Calculated properties

| Compound | Space group | measured | Theory | Mean atomic volume [A^3/atom] |
|---|---|---|---|---|
| As2 Ga1 Na1 Sr4 Te3 | No. 14 | - | r2SCAN+rVV10 | 31.4 |
| Cd1 Hg1 Mg1 Te4 Zn1 | No. 82 | - | HSE06+D3 | 31.5 |
| Mg12Sb3AsN4 | P4/mmm | - | r2SCAN+rVV10 | 15.9 |
| Au2 Ca1 F12 | No. 115 | volume 14.15 Å³/atom (diffraction) | r2SCAN+rVV10 | 15.6 |